DFT results

At the PET-OMAD-S (machine-learned potential) level, SrYAgSe3 (space group Cmcm) shows a modulus of rigidity (Hill average) of 13.65 GPa, a Young's modulus (Voigt–Reuss–Hill average) of 37.36 GPa, an isotropic Poisson ratio (VRH) of 0.368, a longitudinal sound speed in the polycrystalline material of 3.340 km/s, a S-wave velocity of the polycrystalline material of 1.526 km/s and a Debye characteristic temperature from elastic data of 176.0 K.
At the MACE-MPA-0 (machine-learned potential) level, AuGaO$_3$ (space group Cmmm) shows a modulus of rigidity (Hill average) of 53.81 GPa, a Young's modulus (Voigt–Reuss–Hill average) of 140.3 GPa, a highest Γ-point phonon frequency of the simulation cell of 647.3 cm-1, an isotropic Poisson ratio (VRH) of 0.304, a longitudinal sound speed in the polycrystalline material of 4.718 km/s and a S-wave velocity of the polycrystalline material of 2.503 km/s.
At the PBEsol level, CaPbSr$_2$Te$_4$ (space group P2/m) shows a modulus of rigidity (Hill average) of 22.47 GPa, a Young's modulus (Voigt–Reuss–Hill average) of 56.54 GPa, an isotropic Poisson ratio (VRH) of 0.258, a longitudinal sound speed in the polycrystalline material of 3.495 km/s and a S-wave velocity of the polycrystalline material of 1.996 km/s.
At the PET-OMat-S (machine-learned potential) level, KRbTe (space group P4/nmm) shows a modulus of rigidity (Hill average) of 5.95 GPa, a Young's modulus (Voigt–Reuss–Hill average) of 15.28 GPa, an elastic stiffness coefficient c$_{11}$ of 20.16 GPa, an elastic stiffness coefficient c$_{12}$ of 4.37 GPa, an elastic stiffness coefficient c$_{13}$ of 8.82 GPa and an elastic stiffness coefficient c$_{33}$ of 24.48 GPa.
According to PET-MAD-S 1.6+D3(BJ) (machine-learned potential), ordered CsK$_{1.5}$Na$_{0.5}$H$_2$Cl (space group C2) has a modulus of rigidity (Hill average) of 5.85 GPa, a Young's modulus (Voigt–Reuss–Hill average) of 15.28 GPa, an isotropic Poisson ratio (VRH) of 0.305, a longitudinal sound speed in the polycrystalline material of 3.052 km/s, a S-wave velocity of the polycrystalline material of 1.615 km/s and a Debye characteristic temperature from elastic data of 173.6 K.
At the PBEsol level, CdO$_4$SnZn (space group Imma) shows a modulus of rigidity (Hill average) of 53.77 GPa, a Young's modulus (Voigt–Reuss–Hill average) of 142.9 GPa, an isotropic Poisson ratio (VRH) of 0.329, a longitudinal sound speed in the polycrystalline material of 5.600 km/s and a S-wave velocity of the polycrystalline material of 2.830 km/s.
At the PBEsol level, CaHfSe3 (space group P-1) shows a modulus of rigidity (Hill average) of 19.49 GPa, a Young's modulus (Voigt–Reuss–Hill average) of 49.11 GPa, an isotropic Poisson ratio (VRH) of 0.260, a longitudinal sound speed in the polycrystalline material of 3.198 km/s and a S-wave velocity of the polycrystalline material of 1.822 km/s.
According to MACE-MPA-0 (machine-learned potential), CaMg$_2$O$_8$Sb$_2$ (space group P$\bar{3}$) has a modulus of rigidity (Hill average) of 19.68 GPa, a Young's modulus (Voigt–Reuss–Hill average) of 53.88 GPa, an elastic stiffness coefficient c$_{11}$ of 117.8 GPa, an elastic stiffness coefficient c$_{12}$ of 59.13 GPa, an elastic stiffness coefficient c$_{13}$ of 42.40 GPa and an elastic stiffness coefficient c$_{33}$ of 99.28 GPa.
At the PET-OMat-S (machine-learned potential) level, Br$_6$CdCs$_2$Sn (space group Fm$\bar{3}$m) shows a modulus of rigidity (Hill average) of 8.54 GPa, a Young's modulus (Voigt–Reuss–Hill average) of 22.67 GPa, an elastic stiffness coefficient c$_{11}$ of 40.01 GPa, an elastic stiffness coefficient c$_{12}$ of 12.81 GPa, an elastic stiffness coefficient c$_{44}$ of 6.20 GPa and an isotropic Poisson ratio (VRH) of 0.327.
According to SevenNet-0 (machine-learned potential), TaVMo2 (space group C2/m) has a modulus of rigidity (Hill average) of 42.96 GPa, a Young's modulus (Voigt–Reuss–Hill average) of 121.1 GPa, an isotropic Poisson ratio (VRH) of 0.409, a longitudinal sound speed in the polycrystalline material of 5.037 km/s, a S-wave velocity of the polycrystalline material of 1.978 km/s and a Debye characteristic temperature from elastic data of 264.8 K.
According to MACE-MPA-0 (machine-learned potential), AgZnScSe3 (space group Cm) has a modulus of rigidity (Hill average) of 10.44 GPa, a Young's modulus (Voigt–Reuss–Hill average) of 29.04 GPa, an isotropic Poisson ratio (VRH) of 0.391, a longitudinal sound speed in the polycrystalline material of 3.519 km/s, a S-wave velocity of the polycrystalline material of 1.488 km/s and a Debye characteristic temperature from elastic data of 167.6 K.
At the PET-MAD-S 1.6 (machine-learned potential) level, CGeSi$_4$Sn$_2$ (space group Cmm2) shows a modulus of rigidity (Hill average) of 45.40 GPa, a Young's modulus (Voigt–Reuss–Hill average) of 115.8 GPa, a highest Γ-point phonon frequency of the simulation cell of 566.2 cm-1, a ΔE$_{mix}$ vs. Cmm2 Sn$_2$Si$_5$C and Cmm2 Sn$_2$Ge$_5$C of -10.32 meV/atom, an isotropic Poisson ratio (VRH) of 0.275 and an empirical Vickers hardness estimate of 6.856 GPa.
According to PET-OMAD-S (machine-learned potential), MoNb$_2$Ru (space group P4/mmm) has a modulus of rigidity (Hill average) of 87.80 GPa, a Young's modulus (Voigt–Reuss–Hill average) of 232.8 GPa, an elastic stiffness coefficient c$_{11}$ of 333.1 GPa, an elastic stiffness coefficient c$_{12}$ of 183.1 GPa, an elastic stiffness coefficient c$_{13}$ of 150.6 GPa and an elastic stiffness coefficient c$_{33}$ of 367.5 GPa.
According to SevenNet-0 (machine-learned potential), Cu2CdVS2Se2 (space group Fmm2) has a modulus of rigidity (Hill average) of 16.42 GPa, a Young's modulus (Voigt–Reuss–Hill average) of 45.05 GPa, an isotropic Poisson ratio (VRH) of 0.372, a longitudinal sound speed in the polycrystalline material of 4.046 km/s, a S-wave velocity of the polycrystalline material of 1.826 km/s and a Debye characteristic temperature from elastic data of 220.1 K.
At the PBEsol level, CsF$_5$GaRb (space group Pmmm) shows a modulus of rigidity (Hill average) of 13.63 GPa, a Young's modulus (Voigt–Reuss–Hill average) of 34.58 GPa, an isotropic Poisson ratio (VRH) of 0.268, a longitudinal sound speed in the polycrystalline material of 3.283 km/s and a S-wave velocity of the polycrystalline material of 1.847 km/s.
According to PBEsol, BiClS$_2$Zn (space group C2/m) has a modulus of rigidity (Hill average) of 27.07 GPa, a Young's modulus (Voigt–Reuss–Hill average) of 69.81 GPa, an isotropic Poisson ratio (VRH) of 0.290, a longitudinal sound speed in the polycrystalline material of 3.924 km/s and a S-wave velocity of the polycrystalline material of 2.135 km/s.
At the MACE-MPA-0 (machine-learned potential) level, Ni$_2$RhTi (space group I4/mmm) shows a modulus of rigidity (Hill average) of 89.65 GPa, a Young's modulus (Voigt–Reuss–Hill average) of 234.8 GPa, an elastic stiffness coefficient c$_{11}$ of 290.5 GPa, an elastic stiffness coefficient c$_{12}$ of 182.8 GPa, an elastic stiffness coefficient c$_{13}$ of 158.5 GPa and an elastic stiffness coefficient c$_{33}$ of 275.6 GPa.
According to SevenNet-l3i5 (machine-learned potential), Al$_3$Bi$_3$CsH$_3$K$_2$ (space group R3) has a modulus of rigidity (Hill average) of 7.31 GPa, a Young's modulus (Voigt–Reuss–Hill average) of 19.43 GPa, a highest Γ-point phonon frequency of the simulation cell of 1262 cm-1, a ΔE$_{mix}$ vs. P3m1 CsAlBiH and P3m1 KAlBiH of 2.212 meV/atom, an isotropic Poisson ratio (VRH) of 0.329 and a longitudinal sound speed in the polycrystalline material of 2.543 km/s.
At the PBEsol level, CdHg$_5$Se$_3$Te$_3$ (space group P3m1) shows a modulus of rigidity (Hill average) of 13.22 GPa, a Young's modulus (Voigt–Reuss–Hill average) of 36.15 GPa, an elastic stiffness coefficient c$_{11}$ of 63.46 GPa, an elastic stiffness coefficient c$_{12}$ of 39.35 GPa, an elastic stiffness coefficient c$_{13}$ of 31.33 GPa and an elastic stiffness coefficient c$_{33}$ of 76.08 GPa.
According to PBEsol, ordered InAs$_{0.8}$Sb$_{0.2}$ (space group I$\bar{4}$m2) has a modulus of rigidity (Hill average) of 24.57 GPa, a Young's modulus (Voigt–Reuss–Hill average) of 63.76 GPa, an elastic stiffness coefficient c$_{11}$ of 90.70 GPa, an elastic stiffness coefficient c$_{12}$ of 25.77 GPa, an elastic stiffness coefficient c$_{13}$ of 41.69 GPa and an elastic stiffness coefficient c$_{33}$ of 73.15 GPa.
According to PBEsol, CFKO$_3$Sr (space group P$\bar{6}$m2) has a modulus of rigidity (Hill average) of 22.75 GPa, a Young's modulus (Voigt–Reuss–Hill average) of 59.08 GPa, an elastic stiffness coefficient c$_{11}$ of 86.94 GPa, an elastic stiffness coefficient c$_{12}$ of 41.66 GPa and an elastic stiffness coefficient c$_{13}$ of 18.68 GPa.
At the PBEsol level, chalcopyrite As$_2$MgSn shows a modulus of rigidity (Hill average) of 21.47 GPa, a Young's modulus (Voigt–Reuss–Hill average) of 56.53 GPa, an elastic stiffness coefficient c$_{11}$ of 69.70 GPa, an elastic stiffness coefficient c$_{12}$ of 41.62 GPa, an elastic stiffness coefficient c$_{13}$ of 42.62 GPa and an elastic stiffness coefficient c$_{33}$ of 68.07 GPa.
According to PET-OMAD-S+D3(BJ) (machine-learned potential), Ag2HfBr6 (space group P-31m) has a modulus of rigidity (Hill average) of 8.66 GPa, a Young's modulus (Voigt–Reuss–Hill average) of 23.23 GPa, an elastic stiffness coefficient c$_{11}$ of 44.26 GPa, an elastic stiffness coefficient c$_{12}$ of 23.80 GPa, an elastic stiffness coefficient c$_{13}$ of 12.42 GPa and an elastic stiffness coefficient c$_{33}$ of 37.31 GPa.
According to MACE-MPA-0 (machine-learned potential), CdS$_2$Se$_4$Zn$_5$ (space group P1) has a modulus of rigidity (Hill average) of 24.92 GPa, a Young's modulus (Voigt–Reuss–Hill average) of 65.22 GPa, an isotropic Poisson ratio (VRH) of 0.309, a longitudinal sound speed in the polycrystalline material of 4.318 km/s, a S-wave velocity of the polycrystalline material of 2.272 km/s and a Debye characteristic temperature from elastic data of 264.1 K.
At the PET-MAD-S 1.6 (machine-learned potential) level, ordered InP$_{0.75}$Sb$_{0.25}$ (space group Amm2) shows a modulus of rigidity (Hill average) of 25.81 GPa, a Young's modulus (Voigt–Reuss–Hill average) of 67.37 GPa, an isotropic Poisson ratio (VRH) of 0.305, an empirical Vickers hardness estimate of 3.897 GPa, a longitudinal sound speed in the polycrystalline material of 4.282 km/s and a S-wave velocity of the polycrystalline material of 2.267 km/s.
At the PET-OMAD-S (machine-learned potential) level, Bi$_2$CdPb (space group I$\bar{4}$2d) shows a modulus of rigidity (Hill average) of 8.36 GPa, a Young's modulus (Voigt–Reuss–Hill average) of 23.19 GPa, an elastic stiffness coefficient c$_{11}$ of 39.13 GPa, an elastic stiffness coefficient c$_{12}$ of 30.93 GPa, an elastic stiffness coefficient c$_{13}$ of 31.45 GPa and an elastic stiffness coefficient c$_{33}$ of 42.74 GPa.
At the PET-OMAD-S (machine-learned potential) level, Sc6InN7 (space group I4/mmm) shows a modulus of rigidity (Hill average) of 142.9 GPa, a Young's modulus (Voigt–Reuss–Hill average) of 344.6 GPa, an elastic stiffness coefficient c$_{11}$ of 404.1 GPa, an elastic stiffness coefficient c$_{12}$ of 82.53 GPa, an elastic stiffness coefficient c$_{13}$ of 105.9 GPa and an elastic stiffness coefficient c$_{33}$ of 361.2 GPa.
According to PET-OMat-S (machine-learned potential), AgCuGe$_2$La (space group I$\bar{4}$m2) has a modulus of rigidity (Hill average) of 45.53 GPa, a Young's modulus (Voigt–Reuss–Hill average) of 115.9 GPa, an elastic stiffness coefficient c$_{11}$ of 142.3 GPa, an elastic stiffness coefficient c$_{12}$ of 47.87 GPa, an elastic stiffness coefficient c$_{13}$ of 61.57 GPa and an elastic stiffness coefficient c$_{33}$ of 137.8 GPa.
According to PBEsol, ordered BeAs$_{0.5}$P$_{3.5}$ (space group P1) has a modulus of rigidity (Hill average) of 40.55 GPa, a Young's modulus (Voigt–Reuss–Hill average) of 98.22 GPa, an isotropic Poisson ratio (VRH) of 0.211, a longitudinal sound speed in the polycrystalline material of 6.061 km/s and a S-wave velocity of the polycrystalline material of 3.668 km/s.
Measurements on Ga2O3 (R-3c) find a Young's modulus of 283.4 GPa (film, (0001) face, nanoindentation). Measurements on Ga2O3 (β, C2/m) find a shear modulus of 88 GPa (Voigt average from measured single-crystal stiffnesses) and a Poisson's ratio of 0.295 (298 K, Voigt average of measured single-crystal stiffnesses). According to PET-OMAD-S (machine-learned potential), alpha-Ga$_2$O$_3$ (space group R$\bar{3}$c) has a modulus of rigidity (Hill average) of 92.55 GPa, a Young's modulus (Voigt–Reuss–Hill average) of 242.3 GPa, a relative total energy (C2/m phase taken as zero) of 8.44 meV/atom, an isotropic Poisson ratio (VRH) of 0.309, a longitudinal sound speed in the polycrystalline material of 7.231 km/s and a S-wave velocity of the polycrystalline material of 3.802 km/s.
According to PBEsol, W3Si2Ge4 (space group C2) has a modulus of rigidity (Hill average) of 121.0 GPa, a Young's modulus (Voigt–Reuss–Hill average) of 302.8 GPa, a highest Γ-point phonon frequency of the simulation cell of 359.6 cm-1, a ΔE$_{mix}$ vs. P6222 WSi$_2$ and P6222 WGe$_2$ of 25.15 meV/atom, an isotropic Poisson ratio (VRH) of 0.251 and a longitudinal sound speed in the polycrystalline material of 5.620 km/s.
According to PET-OMat-S (machine-learned potential), AuCu$_4$Li$_5$ (space group Cmmm) has a modulus of rigidity (Hill average) of 22.83 GPa, a Young's modulus (Voigt–Reuss–Hill average) of 59.48 GPa, an isotropic Poisson ratio (VRH) of 0.303, a longitudinal sound speed in the polycrystalline material of 3.674 km/s, a S-wave velocity of the polycrystalline material of 1.953 km/s and a Debye characteristic temperature from elastic data of 273.0 K.